DFT results

crystal  symmetry  case  theory  remark  result  observed
NaTaS3  #161  -  GGA-PBEsol  doubtful  mean electronic relative permittivity 14.65; long-wavelength refractive index (mean over directions) 3.828  -
LaNiSi  #109  -1% biaxial strain in the (001) plane  LDA  -  lattice constant a 4.072 Å; lattice constant c 13.77 Å; density 6.566 g/cm³; mean distance to the nearest neighbour 2.554 Å; shortest distance from Ni to its first shell of neighbours 2.323 Å; longest distance from Ni to its first shell of neighbours 2.324 Å  unstrained LaNiSi (I41md): a = 4.18, c = 14.078 Å (powder XRD)
Sr2Fe2OS2F2  #139  +2% uniaxial strain along [100], other dimensions held  GGA-PBE  -  net moment 0.88 μB per atom  -
Ru  Fm-3m  -  revPBE+SOC  -  computed band gap 0.00 eV  Ru (hexagonal, P63/mmc): band gap = 0 eV (a metal, no gap)
Si4C3Ge  #6  -1% biaxial strain in the (001) plane  r²SCAN+D3(BJ)-ATM  -  density of states within about 0.2 eV of the Fermi level 0.110 states/eV per atom  -
InTe  R3m  -  PET-OMAD-S+D3(BJ) (machine-learned potential)  -  volume 32.7 Å³ per atom  InTe (Fm-3m): volume = 29.22 Å³/atom (diffraction)
Pb2ZrSnO6  #123  -  GGA-PBE  -  computed band gap 1.94 eV  -
TaVO5  I4mm  -  CHGNet 0.3.0 (machine-learned potential)  -  volume 17.6 Å³ per atom  TaVO5 (Pnma): volume = 16.19 Å³/atom (diffraction)
TiSi  #65  -1.2% uniaxial strain along [001]  WC  -  computed band gap 0.00 eV  unstrained TiSi (Pnma): band gap = 0 eV (metallic, no gap)
K2Se3  #36  -2% biaxial strain in the (010) plane  LDA  -  lattice constant a 7.228 Å; lattice constant b 10.39 Å; lattice constant c 7.126 Å; density 3.911 g/cm³; mean distance to the nearest neighbour 2.736 Å; shortest distance from K to its first shell of neighbours 3.188 Å  K2Se3 (Cmc21): a = 7.692, b = 10.408, c = 7.717 Å (diffraction, on the paper's own axes); unstrained K2Se3 (Cmc21): density = 3.31 g/cm³ (directly measured, not X-ray density)
antifluorite Na2Se  #225  +2% biaxial strain in the (110) plane  HSE06@PBE  -  computed band gap 2.81 eV  -
Pd3Nb2Se8  #55  -  PET-OMat-S (machine-learned potential)  -  energy of formation -0.63 eV per atom  -
BaMg2Bi2  #164  +3% biaxial strain in the (0001) plane, other dimensions held  PET-OMAD-S+D3(BJ) (machine-learned potential)  -  lowest optical phonon at the zone centre (negative if imaginary) 49.77 cm⁻¹  -
CaTiCo10  #191  -1.5% biaxial strain in the (0001) plane  GGA-PBE  doubtful  net moment 1.14 μB per atom  -
YbMg2Bi2  #164  +2.4% biaxial strain in the (0001) plane  GGA-PBE  without LO-TO splitting  top optical phonon 211 cm⁻¹  -
CuAu-I ordered GaInAs2  #115  -0.5% biaxial strain in the (001) plane  GGA-PBEsol  -  volume 25.3 Å³ per atom  -
Ba2SrZr3O9  #123  -  SevenNet-l3i5+D3(BJ) (machine-learned potential)  -  shear modulus (Hill average) 89.15 GPa; Young's modulus (Hill average) 224.3 GPa; Poisson's ratio (Hill average) 0.258; longitudinal speed of sound in a polycrystal 6.878 km/s; transverse speed of sound in a polycrystal 3.929 km/s; elastic Debye temperature 527.6 K  -
Cd3ZnS2Se2  #160  -  GGA-PBEsol  -  volume 25.0 Å³ per atom  -
SrMnO3  #194  spins alternating (0001) planes  GGA-PBE  -  lattice constant a 5.496 Å; lattice constant c 4.777 Å; density 5.064 g/cm³; mean distance to the nearest neighbour 2.071 Å  -
GaAlAs2  #31  on the lattice of GaAlP2  HSE03  -  computed smallest direct gap 1.753 eV  -
SiSn  #8  -  GGA-PBEsol  -  volume 26.6 Å³ per atom  -
PtTe  R-3m  +2% biaxial strain in the (0001) plane  PBE+D3(BJ)  -  strain normal to the (0001) plane -2.384 %  -
3R-MoS2  #160  +2.4% uniaxial strain along [11-20]  HSE  -  computed band gap 1.25 eV  -
VCr2O6  #113  -  PET-OMat-S (machine-learned potential)  without LO-TO splitting  top optical phonon 765 cm⁻¹  -